Computed values

optB88-vdW gives trigonal C2K2Pt (P-3m1, trigonal) ((11-20) biaxial strain, ε = +4.5%) (remark: without LO-TO splitting) a highest-frequency Γ mode without LO–TO splitting of 1701 1/cm. Experimentally, unstrained C2K2Pt (P-3m1) has a highest zone-centre phonon of 1840 cm⁻¹ (powder, Raman).

DFT-PBE gives a sheet of Mo2TaS5Se an enthalpy of formation of -0.9 eV/atom.

DFT (LDA) predicts that P4SeS5 (Cm) (at 1 GPa) has a V/N of 18 Å³ per atom.

RPBE predicts that tetragonal AlO4PdY (I4mm, tetragonal) (remark: doubtful) has a N(E) within ~0.2 eV of EF of 0.128 states/eV per atom.

Stillinger-Weber (force field) predicts that Zn2TeSe (P3m1) has a lowest Γ-point phonon frequency excluding acoustic modes (imaginary reported as negative) of 44.22 1/cm.

DFT-PBEsol predicts that Ga2AlN3 (P3m1) (+2.4% uniaxial strain along [0001]) has a unit-cell parameter a of 3.140 Å, a cell parameter along the c axis of 7.904 Å, a mass density of 5.129 g cm⁻³, a ⟨dNN⟩ of 1.930 Å, a shortest Ga–X distance (X in the first shell) of 1.943 Å and a distance from Ga to its farthest first-shell neighbor of 1.987 Å.

DFT-PBE gives PtNiS2 (Pmmm) (+3% biaxial strain in the (001) plane) an energy relative to the unstrained structure of 14.31 meV/atom and a ⟨σ∥⟩ (tension positive) of 4.253 GPa.

DFT (LDA) predicts that hexagonal BSb (P6_3/mmc, hexagonal) has a V/N of 22 Å³ per atom.

DFT-PBE predicts that hexagonal Co6MoW (P-6m2, hexagonal) (uniaxial strain ε = -2% along [11-20]) has a unit-cell parameter a of 5.102 Å, a cell parameter along the c axis of 4.104 Å, a mass density of 11.52 g cm⁻³, a ⟨dNN⟩ of 2.463 Å, a shortest Co–X distance (X in the first shell) of 2.430 Å and a distance from Co to its farthest first-shell neighbor of 2.632 Å.

PW91 gives Pb2CGe (R3m) a total DOS at the Fermi energy of 0.274 states/eV per atom and a Fermi-surface average of vF of 7.648 10⁵ m/s.

DFT-PBEsol predicts that rutile O2Ti (P4_2/mnm, tetragonal) ((001) biaxial strain, ε = -1%) has an out-of-plane strain normal to (001) of 0.683 %.

DFT-PBE predicts that TeMoO6 (P4/n) (on the lattice of WMoO6) has a highest zone-center phonon frequency of the computed cell of 916.3 1/cm.

DFT-r2SCAN predicts that In2Al2PAs3 (R3m) (-2.4% biaxial strain in the (11-20) plane, other dimensions held) has a ⟨dNN⟩ of 2.618 Å, a shortest P–X distance (X in the first shell) of 2.493 Å and a distance from P to its farthest first-shell neighbor of 2.747 Å.

DFT (LDA) gives monoclinic Cl16Ga4Hg11P4 (C2/m, monoclinic) a shortest Ga–X distance (X in the first shell) of 2.132 Å and a distance from Ga to its farthest first-shell neighbor of 2.189 Å.

DFT-PBE gives trigonal AlIn2N3 (P-3m1, trigonal) (uniaxial strain ε = -2.4% along [11-20]) a directional harmonic mean hole mass ⟨1/mh*⟩⁻¹ of 0.636 m_e.

PET-OMAD-S (machine-learned potential) gives NiPtAg2Cu4 (P4/mmm) (+1.2% biaxial strain in the (001) plane) an energy relative to the unstrained structure of 1.117 meV/atom and a ⟨σ∥⟩ (tension positive) of 1.213 GPa.

DFT-PBEsol gives orthorhombic HfN2Zr (Amm2, orthorhombic) a N(E) within ~0.4 eV of EF of 0.250 states/eV per atom.

DFT-PBE gives Sn3SiC4 (Amm2) (Ima2 order) an enthalpy of formation of 0.6 eV/atom.

HSE06+D3(BJ) predicts that orthorhombic CdNa2Sb2Sr (Pmc2_1, orthorhombic) has a theoretical Eg (direct) of 0.891 eV.

GFN1-xTB (tight binding) gives monoclinic Pb6SeTe5 (P2/m, monoclinic) (remark: without LO-TO splitting) a highest-frequency Γ mode without LO–TO splitting of 172 1/cm.

PET-MAD-S 1.6 (machine-learned potential) predicts that orthorhombic As2MgP2Ru6 (Amm2, orthorhombic) ((001) biaxial strain, ε = +1%) has a V/N of 14 Å³ per atom.

HSE06@PBE predicts that a two-dimensional crystal of S2Sb2SnTe2 (ε_biax = +1% in plane) (remark: doubtful) has an ionization potential (IP) of 4.8 eV.

DFT (LDA) predicts that GaAlB2N4 (P3m1) (remark: doubtful: it includes the strain energy of another functional's geometry) has an enthalpy of formation of -0.5 eV/atom.

SevenNet-l3i5 (machine-learned potential) gives rhombohedral Ga3In2Sb5 (R3m, rhombohedral) a Voigt–Reuss–Hill shear modulus of 14.97 GPa, an isotropic Young's modulus in the Voigt–Reuss–Hill (VRH) scheme of 38.32 GPa, a stiffness matrix element C11 of 52.29 GPa, a stiffness matrix element C12 of 19.90 GPa, a stiffness matrix element C13 of 16.17 GPa and a stiffness matrix element C33 of 52.60 GPa.

PW91 predicts that gray antimony (Sb) (remark: doubtful) has a N(E) within ~0.4 eV of EF of 0.161 states/eV per atom.

GW (G₀W₀@PBE) gives tetragonal Cd2SeTe (P-4m2, tetragonal) ((001) biaxial strain, ε = -2.4%) a theoretical Eg (direct) of 1.021 eV.

SevenNet-l3i5 (machine-learned potential) gives monoclinic B4Fe2NiPt (Pm, monoclinic) ((001) biaxial strain, ε = -1%) a V/N of 9 Å³ per atom.

rVV10+U predicts that a two-dimensional crystal of CoNiO4 has a net spin moment of 0.2 μ_B/atom.

PBEsol+D3(BJ)-ATM predicts that cubic O2Th (Fm-3m, cubic) ((001) biaxial strain, ε∥ = +2%, ε⊥ = 0) (remark: doubtful) has an effective mass of electrons of 1.49 m_e.

rev-vdW-DF2 gives CdTiCl6 (R-3m) (remark: doubtful) an effective mass of electrons of 2.87 m_e.

DFT-PBEsol predicts that tetragonal Mg3Pb3S2Se4 (P4mm, tetragonal) (remark: doubtful: it includes the strain energy of another functional's geometry) has an enthalpy of formation of -0.8 eV/atom.

DFT-PBE predicts that cubic BMo2V3 (P4_132, cubic) has a net spin moment of 0.0 μ_B/atom.